First-principles data

cubic BaSnO3 in Pm-3m, #221; r2SCAN meta-GGA; volume: 14.1 Å³ per atom [observed: volume 13.87 Å³/atom (diffraction)]
Ag2SiSe3 in Cm; r2SCAN meta-GGA; volume: 24.6 Å³ per atom
SrPtTe in Cmcm; HSE06 hybrid DFT; volume: 26.4 Å³ per atom
PdAg4Sn in C2/m, #12; DFT (PBEsol); volume: 17.1 Å³ per atom
InGa3P3Sb in Cm; GFN1-xTB (tight binding); volume: 24.4 Å³ per atom
Na4NiPdCr2F14 in C2/m; DFT (PBEsol); volume: 12.7 Å³ per atom
SnPtS4 in P2/m, #10; rVV10; volume: 21.3 Å³ per atom
Zr4CoPt in P4/mcc, #124; EAM (force field); volume: 19.6 Å³ per atom
Ti2ZnAl2Ga in P2/m, #10; PET-OMAD-S (machine-learned potential); volume: 15.2 Å³ per atom
Mg3Y2Au2 in Cmmm, #65; DFT-LDA; volume: 22.7 Å³ per atom
Mo4AlSi3Ge4 in Imm2, #44; PET-MAD-S 1.6 (machine-learned potential); volume: 14.3 Å³ per atom
CoNi2Si3 in P21/m, #11; PET-OMat-S (machine-learned potential); volume: 11.5 Å³ per atom